Computed values

compound	symmetry	theory	remark	result	observed
LiTl2MnCl5	Cmc21, #36	r²SCAN+U+rVV10	-	size of the spin moment per manganese atom with spin-orbit interaction included 4.47 μ_B	-
GaAlCrF6	C2, #5	HSE06	-	calculated VBM–CBM gap 4.23 eV	-
PdTe4	Pmna, #53	r²SCAN+rVV10	-	interband contribution to ε2 at 3 eV 12; interband contribution to ε2 at 5 eV 3.3	-
Sr2MgRhO6	I4/m, #87	r2SCAN	-	average Bader charge of Sr 1.64 e; average Bader charge of Mg 1.76 e; average Bader charge of Rh 2.01 e; average Bader charge of O -1.17 e	-
La6P3OS2	C2/m	r²SCAN+rVV10	-	free-carrier plasma energy without interband screening 3.68 eV; smallest principal Drude plasma energy ħω_p 3.36 eV; lowest plasmon energy 1.59 eV; above-plasmon transparency window width 0.48 eV; solar absorptance of an opaque sample 56 %; T_lum (film thickness 10 nm) 70 %	-
TlCoVS3	P21/m	r2SCAN	-	maximum spin moment within an atomic sphere 1.92 μ_B	-
Bi4O4I3Cl	Amm2, #38	HSE06	-	calculated VBM–CBM gap 2.33 eV	Bi4O4I3Cl (alloy, P4/nmm): band gap = 1.81 eV (optical absorption edge)
C13H14N2O4	P21, #4	r²SCAN+rVV10	-	Pugh's ratio B/G 3.22; longitudinal sound velocity vL 3.75 km s⁻¹; shear sound velocity 1.76 km s⁻¹; mean sound speed 1.98 km s⁻¹; Debye temp. 287 K; amorphous limit of the lattice thermal conductivity 0.96 W m-1 K-1	-
MgV5Ru6	Immm, #71	r2SCAN	-	V 3d electron count per atom (filled states) 3.8; mean energy of the filled vanadium 3d states measured from the Fermi level -2.82 eV; Ru 4d electron count per atom (filled states) 7.4; mean energy of the filled ruthenium 4d states measured from the Fermi level -3.39 eV	-
Ag2InAsS4	P1, #1	r2SCAN	-	distance to the convex hull 67 meV atom⁻¹; cohesive energy (E_coh) 3.16 eV/atom; mass per unit volume 5.27 g/cm3	-
RbNaCo2Cl8	P1, #1	r²SCAN+U+rVV10 shifted to the HSE06 gap	-	n(589 nm) at 26° from the b axis 1.99; refractive index for 589 nm light polarised at an angle of 38° to the a-axis 1.99; refractive index n for 589 nm light polarised at 25° to the c axis 2.01	-
TiTa2Nb5	I4/mmm, #139	r2SCAN	-	average Bader charge of Ti 0.91 e; average Bader charge of Ta -0.18 e; average Bader charge of Nb -0.11 e	-
Y2Pt9Zn	P4/mmm, #123	r2SCAN	-	interband contribution to ε2 at 0.5 eV 72; interband contribution to ε2 at 0.75 eV 50; interband contribution to ε2 at 1 eV 29; interband contribution to ε2 at 1.25 eV 25; interband contribution to ε2 at 1.5 eV 21; interband contribution to ε2 at 2 eV 25	-
Y2CuAu3Al4	P-4m2, #115	r2SCAN	metallic, and in good metals electrons carry most of the heat	Pugh's ratio B/G 2.93; longitudinal sound velocity vL 4.42 km s⁻¹; shear sound velocity 2.14 km s⁻¹; mean sound speed 2.41 km s⁻¹; Debye temp. 269 K; amorphous limit of the lattice thermal conductivity 0.68 W m-1 K-1	-
Cs3HgBr5	Pnma, #62	r²SCAN+rVV10	-	conduction-band effective mass 0.67 m0	-
Sr2Ni(PO4)2	P21/c	r²SCAN+U	-	band gap pressure coefficient -1.7 meV/GPa; calculated derivative of the band gap with respect to ln V 0.12 eV; fractional change in magnetic moment per fractional change in volume -0.01; bulk modulus B 74.6 GPa	-
MgZr2Ti	P4/mmm, #123	r2SCAN	-	electric field gradient (EFG) Vzz at magnesium nuclei -1.65 ×10²¹ V/m²; electric field gradient asymmetry η at the magnesium nucleus 0.00; magnitude of the Mg quadrupole coupling constant 7.92 MHz; highest pure quadrupole resonance frequency of magnesium 2.38 MHz; electric field gradient (EFG) Vzz at zirconium nuclei -3.88 ×10²¹ V/m²; electric field gradient asymmetry η at the zirconium nucleus 0.00	-
K3In4Br8	C2/m, #12	r²SCAN+rVV10	-	total magnetic moment per atom 0.00 μ_B/atom	-
Ca3Si2O6(OH)2·2H2O	Cc, #9	r2SCAN	-	electron effective mass at 10° from the normal to the ab plane 0.47 m0; electron mass transverse to that direction 0.49 m0	-
FeVSe2	P-4m2, #115	r²SCAN+rVV10	-	real part of the dielectric function at 633 nm 8.3; optical dielectric constant (imaginary part, 633 nm) 5.1	-
Ca2Pt4Si3As	P-4m2, #115	r2SCAN	-	σ_abs/V for a small spherical nanoparticle in water at λ = 400–700 nm 29 μm²/μm³; σ_abs/V for a small spherical nanoparticle in water at λ = 700–1350 nm 4.3 μm²/μm³	-
AcScO2S	P4mm, #99	r2SCAN	-	minimum Sc–O interatomic distance 2.11 Å; minimum Sc–S interatomic distance 2.50 Å; minimum Ac–O interatomic distance 2.51 Å	-
Sr2SbCl	I41/amd, #141	r²SCAN+rVV10	-	band gap pressure coefficient -146 meV/GPa; calculated derivative of the band gap with respect to ln V 4.27 eV; calculated derivative of the smallest direct gap with respect to ln V 4.19 eV; bulk modulus B 29.2 GPa	-
SrCoRhP2	I-4m2, #119	r2SCAN	-	calculated VBM–CBM gap 0.00 eV	-